Calculated properties

We ran r2SCAN+U on Ac2CrMoO6 [P21/c] and found that its atomic volume is 13.2 Å³ per atom.
When Sr2VI6 [R-3] is calculated with DFT (PBE), the atomic volume is 47.1 Å³ per atom.
We ran r2SCAN meta-GGA on LiB$_{2}$C$_{2}$ [No. 60] and found that its atomic volume is 9.1 Å³ per atom.
In the lab, AlLiK2F6 (Fm-3m) shows a volume of 12.06 Å³/atom (diffraction). We ran PBE0 on cubic AlLiK$_{2}$F$_{6}$ [No. 225] and found that its atomic volume is 12.2 Å³ per atom.
When ZrBeN$_{2}$ [No. 62] is calculated with r2SCAN meta-GGA, the atomic volume is 9.4 Å³ per atom.
In experiments on Lu2Ge2O7 (P41212), the volume is 12.57 Å³/atom (diffraction). We ran HSE06 hybrid DFT on pyrochlore lutetium pyrogermanate and found that its atomic volume is 10.8 Å³ per atom.
We ran r2SCAN+rVV10 on ReO$_{3}$Cl [No. 71] and found that its atomic volume is 17.5 Å³ per atom.
When VNiO$_{3}$ [No. 9] is calculated with r2SCAN+U, the atomic volume is 9.8 Å³ per atom.
When CoCu$_{2}$O$_{4}$ [No. 160] is calculated with r2SCAN+U, the atomic volume is 9.9 Å³ per atom.
When ZrCoI$_{5}$Br [No. 12] is calculated with r2SCAN+U, the atomic volume is 42.5 Å³ per atom.
When Be$_{2}$Pd$_{2}$Ni [No. 139] is calculated with r2SCAN meta-GGA, the atomic volume is 10.9 Å³ per atom.
We ran r2SCAN meta-GGA on Al$_{2}$PtTi [No. 63] and found that its atomic volume is 16.1 Å³ per atom.